Computed values

Calculations on Pb5S3Se2 [R-3m] with GGA-PBEsol yield a calculated band gap of 0.18 eV.
With GGA-PBEsol, we obtain for BaCa2Sb2 [P-3m1] a calculated band gap of 1.09 eV.
Calculations on HfSSe [P3m1] (sheared by +6.75% between the [1-100] and [0001] axes) with LDA yield a calculated band gap of 0.20 eV.
Calculations on CsO3Cl [R3m] with LDA yield a calculated band gap of 5.22 eV.
With PW91, we obtain for w-boron nitride [P6_3mc] a calculated band gap of 5.23 eV. Measurements on BN (h-BN, P63/mmc) find a band gap of 6.1 eV.
With GGA-PBE, we obtain for TaMoCo6 [P4/mmm] a density of 11.08 g/cm³, a mean distance to the nearest neighbour of 2.531 Å, a lattice constant a of 3.615 Å, a lattice constant c of 7.234 Å and a mean distance from the Mo site to its 12 nearest neighbours of 2.533 Å.
With GGA-PBE, we obtain for Ge3Sc2Se3Te3 [C2/m] (-0.8% [001] uniaxial strain) a lattice constant a of 12.82 Å, a lattice constant b of 5.788 Å, a lattice constant c of 8.078 Å, a density of 5.351 g/cm³, a mean distance to the nearest neighbour of 2.783 Å and a shortest distance from Sc to its first shell of neighbours of 2.717 Å.
With GGA-PBEsol, we obtain for wurtzite aluminum antimonide [P6_3mc] a lowest optical phonon at the zone centre (negative if imaginary) of 44.31 cm⁻¹.
With GGA-PBEsol, we obtain for RbCuTiN2 [P-4m2] (-1.5% [100] uniaxial strain) a hole mass (harmonic mean over directions) of 1.321 m_e, an energy relative to the unstrained cell of 1.784 meV/atom and a uniaxial stress, positive in tension of -2.238 GPa.
With LDA, we obtain for Si3GeSn2 [Imm2] a density of states within about 0.2 eV of the Fermi level of 0.079 states/eV per atom.
With PET-OMAD-S (machine-learned potential), we obtain for wurtzite indium(III) nitride a volume of 15.5 Å³/atom. As measured, it has a volume of 15.39 Å³/atom (diffraction).
With GGA-PBE, we obtain for Sc2InAlN4 [C2/m] (+1.6% [100] uniaxial strain) a volume of 11.3 Å³/atom.